Calculated properties

1. Li2AgAlN2 in Pmn2_1: revPBE ΔH_f -0.39 eV atom⁻¹
2. Tl2As2HfS6 in P-3: PW91 calculated minimum direct band gap 1.942 eV
3. Ga3B2N5 in I-4m2: DFT (PBEsol) volume per atom 8.9 A^3/atom
4. GeSi3O8 in P3: DFT (PBEsol) average electron effective mass 0.63 mₑ
5. ordered In0.5Ga0.5Sb in P3m1, +2% [11-20] uniaxial strain, lateral dimensions fixed: PET-OMat-S (machine-learned potential) min. optical phonon freq. at Γ (imag. as negative) 33.37 cm⁻¹
6. Mo2N in I41/amd: r2SCAN meta-GGA N(E) within ~0.2 eV of E_F 0.648 states/eV per atom
7. HfTi2TaSi4 in Pmmm, under an applied pressure of 4 GPa: r2SCAN meta-GGA N(E) within ~0.2 eV of E_F 0.525 states/eV per atom
8. tellurium-I, +0.8% [1-100] uniaxial strain: revPBE (remark: doubtful: the differences between the cells may be largely numerical noise or rounding; without LO-TO splitting) maximum zone-center phonon frequency (no LO-TO splitting) 138 cm⁻¹ [experiment: unstrained Te (hexagonal (trigonal) tellurium, P3121): highest zone-centre phonon 141.1 cm⁻¹ (Raman)]